Simulation summary

Compound; Symmetry; Case; Theory; Result; measured
MnBeO2; I-42d; -; r2SCAN; "largest local moment 3.85 μ_B; Js 0.00 T; energy gain of the FM state over the most stable alternative spin configuration -296 meV per magnetic atom"; -
SrMgC2O6; R-3; -; r2SCAN; calculated min. direct gap 5.93 eV; -
PdMn2Ba6Te3O18; P-3m1; -; HSE06; calculated energy gap 1.7 eV; -
AgAuCl4; C2/c; -; r2SCAN; calculated energy gap 1.1 eV; -
layered perovskite NiK2F4; -; -; HSE06; volume 15 Å³/atom; volume 14.99 Å³/atom (diffraction)
EuNaPO4; P-3m1; -; r2SCAN; "mass density 4.88 g/cm3; formation energy with respect to competing phases 45 meV atom⁻¹; cohesive energy per atom 5.34 eV per atom"; -
PI4Br; P-43m; -; rev-vdW-DF2; volume 44 Å³/atom; -
Al2MnBeO6; P-1; -; r²SCAN+U; volume 8 Å³/atom; -
CoZrB4; Cmmm; ISPIN = 1; r2SCAN; bulk elastic modulus 263 GPa; -
AgV3Se6; P-31m; no spin; r²SCAN+rVV10; ΔHf -0.7 eV per atom; -
W3U2Si4; P2_1/c; -; r2SCAN; net magnetization 0.5 μB/atom; -
NiLu2BaO5; Immm; -; PBE; volume 13 Å³/atom; NiLu2BaO5 (Pnma): volume 13.13 Å³/atom (diffraction)
Rb2HfF6; I4/m; -; PBE0; calculated energy gap 9.5 eV; -
Au4Mn; I4/m; -; PBE; "largest local moment 4.04 μ_B; Js 0.56 T; absolute value of the spin polarization at EF 11 %; energy gain of the FM state over the most stable alternative spin configuration 78 meV per magnetic atom"; ordered moment 4.15 μB (for Mn), saturation moment per atom 0.83 μB (Ni4Mo type, extrapolated to 0 K)
HfZrC2; P4/mmm; -; r2SCAN; volume 13 Å³/atom; -
Ni3Mn2MgSi3; Pnma; -; r2SCAN; "energy difference ΔE = E(AFM) − E(FM) with both states in the same structure 18.2 meV per magnetic atom; change in ferromagnetic stabilization energy per 1% increase in volume -7.15 meV per magnetic atom; relative volume excess of the ferromagnetic state over the antiparallel spin state -1.71 %; local moment size ratio mFM/m_AFM 0.95"; -
Ir11V3; Cmmm; -; PBE; net magnetization 0.0 μB/atom; -
AgSrO2; C2/m; -; r2SCAN; largest local moment 0.39 μ_B; -
ZrSe3; P2_1/m; -; HSE06; calculated energy gap 1.0 eV; optical gap 1.2 eV (ZrSe3 type, optical absorption)
RhTi3B4; Pmmm; -; PBE; ΔHf -1.0 eV per atom; -
Pa2O5; Ima2; -; r²SCAN+rVV10; ΔHf -3.9 eV per atom; -
Ni3CoCrB5; Amm2; -; r2SCAN; net magnetization 0.0 μB/atom; -
InTlSe2; I-4m2; -; an optimally tuned hybrid with spin-orbit coupling; calculated energy gap 1.5 eV; InTlSe2 (I4/mcm): band gap 1.18 eV (300 K, optical absorption edge)
Al4InFeHf; P4/mmm; -; r2SCAN; net magnetization 0.0 μB/atom; -
FeNiPdPt; P42/mmc; -; r2SCAN; net magnetization 1.3 μB/atom; -
perovskite SrGeO3; -; -; r²SCAN+rVV10; "mass density 6.34 g/cm3; formation energy with respect to competing phases 42 meV atom⁻¹; cohesive energy per atom 5.44 eV per atom"; SrGeO3 (triclinic, P-1): density 4.47 g/cm³ (direct density measurement)
AgF3; P6322; -; r2SCAN; ΔHf -1.1 eV per atom; -
LuBi(BO3)2; P21; -; r2SCAN; formation energy with respect to competing phases 33 meV atom⁻¹; -
Li5AuI6; P3m1; -; HSE06; calculated energy gap 2.4 eV; -
GaCuTh; P6_3mc; -; r2SCAN; bulk elastic modulus 99 GPa; -
Sr3TeS2; C2/m; -; HSE06; calculated energy gap 2.8 eV; -
NiBO3; Cmcm; -; r²SCAN+U; calculated energy gap 0.2 eV; -